DFT results

YCuSi (P63/mmc) by r²SCAN → volume 18.6 Å³/atom; vs experiment: volume = 18.49 Å³/atom (diffraction)
ZrTi₂MoGe₈ (C222, No. 21) by r²SCAN → volume 16.2 Å³/atom